Simulation summary

According to HSE06, Ir3WO8 in Immm has a net spin moment of 0.08 μ_B/atom.

According to PBEsol, AgCuF6 in R-3 has a net spin moment of 0.00 μ_B/atom.

According to PBEsol, Ni3Pd in I4/mmm has a net spin moment of 0.58 μ_B/atom. Experiment gives Ni0.75Pd0.25 (alloy, Fm-3m) a saturation moment per atom of 0.59 μB.

At the PBEsol level, Mn2RuAl3 in P4/mmm shows a net spin moment of 0.70 μ_B/atom.

At the r2SCAN level, VZn3 in P63/mmc shows a net spin moment of 0.30 μ_B/atom.

According to PBEsol, Y2Mn3FeAl4C2 in Fmmm has a net spin moment of 0.18 μ_B/atom.

According to rVV10, TiPd2Zn3 in P4mm has a net spin moment of 0.09 μ_B/atom.

At the r2SCAN level, Sr2Cr3As2O2 in I-4m2 (pressure: 12 GPa) shows a net spin moment of 0.34 μ_B/atom.